At the the RPA on the bulk modulus (on r2SCAN's orbitals) level, monoclinic AlGa₂InO₆ (space group C2/c, no. 15) shows a random phase approximation (RPA) bulk modulus B of 185.5 GPa.
According to HSE, triclinic VTi₁₅O₂₄ (space group P1, no. 1) has a calculated band gap of 1.70 eV.
According to derived from the RPA on the volume (on r2SCAN's orbitals), hexagonal PtTh₂P₂ (space group P6₃/mmc, no. 194) has a volumetric thorium density ρ_Th (RPA) of 7.06 g/cm³.
According to r²SCAN, A15 V₃Ge(111) surface (space group Pm3̄n, no. 223) has a surface formation energy of 2.36 J m⁻².
According to r²SCAN, rhombohedral InGd₃O₆(0001) surface (space group R3̄, no. 148) has a surface formation energy of 1.33 J m⁻².
In the lab, WP (MnP-type, Pnma) shows a density of 12.3 g/cm³. According to r²SCAN, WP (space group I41md) has a density ρ of 12.32 g/cm³, a crystal binding energy relative to isolated atoms of 6.06 eV per atom and a DOS(EF) of 0.528 per eV per atom.
At the HSE level, YP5 (space group P21/m) shows a calculated band gap of 0.68 eV.
At the diffusion Monte Carlo on cohesion (with LDA's fixed nodes, against r2SCAN) level, triclinic Na₂H₄Te₂O₇ (space group P1̄, no. 2) shows a diffusion Monte Carlo correction to the cohesive energy of -0.12 eV per atom.
In experiments on ZnC5PO3NH6Cl2 (P21/c), the volume is 12.99 Å³/atom (110 K, diffraction). At the r2SCAN+D4 level, monoclinic ZnC₅PO₃NH₆Cl₂ (space group P2₁/c, no. 14) shows a V/N of 12.8 Å³ per atom.
According to r²SCAN, cubic InHf₃C (space group Pm3̄m, no. 221) has a V/N of 18.2 Å³ per atom.
According to PBEsol+DMFT at 600 K with a fixed double counting, paramagnetic, orthorhombic CoMoTi₄ (space group Cmmm, no. 65) has a DMFT bandgap Eg in the PM phase of 0.0 eV, a mass renormalisation factor within DMFT of 1.22, a DMFT electronic specific heat coefficient per formula unit of 30.5 mJ/(mol K²), a highest DMFT-calculated instantaneous local moment along the quantization axis of 1.70 μB and a largest PM-state long-lived site magnetic moment along one axis calculated with DMFT of 0.26 μB.
At the r²SCAN level, K2PbIn2O6 (space group Cmcm) shows a V/N of 16.1 Å³ per atom.
At the r2SCAN, under hydrostatic pressure level, hexagonal GaMn₃ shows a bulk modulus from hydrostatic compression of 84.3 GPa.
At the r²SCAN level, InAsO4 (space group I41/a) shows a V/N of 10.9 Å³ per atom.
At the the RPA on formation and cohesion (on r2SCAN's orbitals) level, hexagonal LiMnO₄·3H₂O (space group P6₃mc, no. 186) (remark: from α-Mn) shows a formation energy in the random phase approximation of -1.191 eV per atom.
According to r²SCAN, Fe4CoAl (space group P4/mmm) has a density ρ of 7.21 g/cm³, a formation energy with respect to competing phases of 74 meV per atom, a crystal binding energy relative to isolated atoms of 4.63 eV per atom and a DOS(EF) of 0.59 per eV per atom.